Simulation summary

- PdAgGa$_2$ (P2$_1$/m): r2SCAN formation energy per atom -0.3 eV atom⁻¹
- Fe4Be3Si (I4/mcm): PBEsol shear elastic modulus 114 GPa, Young's modulus 285 GPa
- Cu$_4$VO$_4$ (Cmcm): r2SCAN+U formation energy per atom -1.1 eV atom⁻¹
- PtAu$_2$O$_5$ (C2/m): r2SCAN computed bandgap energy 0.0 eV
- Li$_3$MnO$_2$F$_2$ (Cc): r2SCAN+U highest magnetic moment on any atom 3.37 Bohr magnetons, volume magnetization μ$_{0M}$ 0.00 T, E(lowest non-FM order) − E(FM) -13 meV per magnetic atom
- FrRb$_2$As (Fm$\bar{3}$m): r2SCAN density 4.80 g cm⁻³, energy relative to competing phases 23 meV per atom
- Hg$_2$CdF$_6$ (Cmce): r2SCAN bulk modulus 71 GPa
- PbTiO$_3$ (lead titanate) (P2/c): r2SCAN average volume per atom 17 Å³ per atom [experiment: PbTiO3 (P4mm): volume = 12.62 Å³/atom (298 K, diffraction)]